DFT results

Within PBEsol, Nb8MoC8 (P-31m) is found to have a formation energy per atom of -0.6 eV per atom. La2MgCu2 (Cmmm) was studied in r²SCAN, where its atomic volume equals 25 Å^3/atom. In experiments on La2MgCu2 (P4/mbm), the volume is 24.86 Å³/atom (diffraction). Within HSE06, K2Zn(SeO3)2 (R-3m) is found to have a computed energy gap of 6.0 eV. YIrC (P213) was studied in r²SCAN, where its D_calc equals 10.61 g/cm³, its atomisation energy per atom equals 6.79 eV per atom and its DOS(E_F) equals 0.338 per eV per atom. Within r²SCAN, for the best-conducting or the mean polarisation, Li2Mg2In (R3m) is found to have a lowest plasmon energy (best-conducting or mean polarization) of 11.13 eV. Within Boltzmann equation in PET-MAD, on a structure that the potential relaxed and DFT didn't, Cs3LaCu2Te4 (C2/m) (temperature: 300) is found to have an average κ_L at room temperature (MLIP, BTE) of 0.70 W/m·K, a BTE-calculated κ_latt in the direction of easiest heat flow at room temperature (ML interatomic potential) of 1.16 W/m·K, a Boltzmann-transport lattice thermal conductivity κ_l along the poorest-conducting direction at room temperature from a machine-learned force field of 0.38 W/m·K, a ratio of κ_L along the most conductive direction to that along the least conductive at room temperature (Boltzmann transport, ML interatomic potential) of 3.03, a mean phonon thermal conductivity κ_ph at room temperature for isotopically pure material (Boltzmann transport, machine-learned force field) of 0.70 W/m·K and a mean ratio of phonon linewidth to phonon frequency at room temperature from the Boltzmann equation with MLIP force constants of 2.8 %. Within PBEsol, at 300 K with vibrations, ErMgGa3 (Imma) is found to have a finite-temperature volume V at room temperature (DFT-PBEsol, vibrations included) of 18.85 Å^3/atom. Within r²SCAN, LiPdAuZn (F-43m) is found to have a D_calc of 11.00 g/cm³, an energy relative to competing phases of 61 meV/atom, an atomisation energy per atom of 3.15 eV per atom and a DOS(E_F) of 0.31 per eV per atom.